Simulation summary

| Formula | Symmetry | System | Theory | Remark | Result | expt. |
|---|---|---|---|---|---|---|
| tetragonal Cu2 S2 Sr1 | I4/mmm | - | LDA | - | volume 17 Å³ per atom | - |
| InGa2Al2As5 | Cm | - | HSE06 | - | calculated smallest direct gap 1.331 eV | - |
| trigonal ordered W₀.₅Mo₀.₅S₀.₅Se₁.₅ | P3m1 | neutral vacancy on the Se sublattice (VSe) (site 2 of 3), 24-site supercell | HSE06 | - | calculated widest gap near the Fermi level 1.058 eV; calculated gap between filled and empty levels 1.058 eV | - |
| rhombohedral ordered ScIn₀.₅Al₀.₅O₃ | R3 | neutral vacancy on the In sublattice (VIn), 40-site supercell, all Δμ = 0 relative to the elemental phases | r2SCAN | - | formation energy 8.1 eV | - |
| hexagonal Al1 Co1 N2 Ti4 | P-6m2 | (11-20) slab, 7.3-Å-thick slab | PBEsol | - | density of states within about 0.2 eV of the Fermi level 0.766 states/eV per atom | - |
| monoclinic Al3 N4 Y1 | Cm | C incorporated on the N sublattice (CN) (site 3 of 8), 6.25% C doping | PBEsol | - | calculated widest gap near the Fermi level 1.582 eV; calculated gap between filled and empty levels 0.261 eV | - |
| pyrite-type palladium diselenide | - | P incorporated on the Se sublattice (PSe), 1 out of 16 | PBE | doubtful: it includes the strain energy of another functional's geometry | substitution energy -0.2 eV | - |
| rhombohedral Bi1 Sb1 Se3 | R3m | neutral Sb antisite on the Se site (SbSe) (next to 3 Sb), -0.5% biaxial (0001) strain, 35-atom supercell, elemental reference states | PBE+D3(BJ) | - | formation energy 1.0 eV | - |
| orthorhombic Ge2 Mo1 Si4 W2 | Imm2 | - | PBE | - | volume 14 Å³ per atom | - |
| Co2 Fe1 | - | slab model of the (0001) surface, around 12 Å thick, {111} surface in the parent cubic setting, substitutional Mn on the outermost Co sites | PBE | doubtful | density of states within about 0.2 eV of the Fermi level 1.178 states/eV per atom; spin polarisation near the Fermi level -26.94 %; largest spin moment on one atom 1.840 μB | - |
| wurtzite zinc oxide | - | - | PBE | - | calculated band gap 0.7 eV | band gap = 3.4 eV (298 K) |
| CuPt-ordered GaP₀.₅As₀.₅ | - | - | rSCAN | - | calculated widest gap near the Fermi level 0.686 eV; calculated gap between filled and empty levels 0.686 eV | GaP0.5As0.5 (alloy, F-43m): band gap = 2.0 eV (300 K) |
| α-HGaO2 | Pnma | (010) surface, 6.0 Å film | PBE | - | ionization potential 7.4 eV | - |
| monoclinic ordered Sb₂Se₁.₅Te₁.₅ | Pm | two-dimensional (2D) nanosheet, N = 2 layers | PBE+D3 | doubtful | electron affinity 4.8 eV | - |
| monoclinic ordered YGa₀.₅Al₀.₅N₂ | Cm | (0 1 0) slab, 8.7-Å-thick slab | HSE06@PBE | - | calculated band gap 2.4 eV | - |
| Fe2AlB2 | Cmmm | (100) surface, 4.3 Å film | r2SCAN | - | density of states within about 0.2 eV of the Fermi level 0.493 states/eV per atom; spin polarisation near the Fermi level -27.99 %; largest spin moment on one atom 2.095 μB | - |
| β-HgS | F-43m | (110) surface, 18.7 Å film | PBE | - | ionization potential 5.6 eV | HgS (phase not stated): ionisation energy = 5.9 eV (photoelectric threshold) |
| orthorhombic ordered Ga₀.₂₅Al₀.₇₅P₀.₇₅As₀.₂₅ | Pmm2 | Hg incorporated on the Ga sublattice (HgGa), 1 out of 4 | PBEsol+D3(BJ) | doubtful: it includes the strain energy of another functional's geometry | substitution energy 1.8 eV | - |
| monoclinic Ge1 Ni1 Pd1 Si1 | Pm | neutral Ge antisite on the Pd site (GePd) (site 1 of 2), 32-site supercell | PBEsol | - | density of states within about 0.4 eV of the Fermi level 0.332 states/eV per atom | - |
| monoclinic Ni2 Pd1 Si4 Ti1 | Pm | - | PBEsol | - | lattice constant a 5.670 Å; lattice constant b 2.964 Å; lattice constant c 6.367 Å; β of the conventional cell 91.02 ° | - |
| orthorhombic ordered Zr₁.₅Ti₀.₅N | Amm2 | (0 1 0) slab, 11.5-Å-thick slab | LDA | - | work function 3.6 eV | - |
| cotunnite-type zirconia | - | (0 0 1) slab, 9.7-Å-thick slab | PBE0@PBE | - | electron affinity 2.9 eV | ZrO2 (phase not stated): electron affinity = 2.5 eV |
| tetragonal Cu1 S2 Sn1 | P4mm | two-dimensional (2D) nanosheet, N = 2 layers | rSCAN | doubtful | work function 4.5 eV | - |
| monoclinic Sb₂S₃ (antimony trisulfide) | C2/m | two-dimensional (2D) nanosheet, N = 2 layers | PBE+D3(BJ) | - | ionization potential 5.8 eV | - |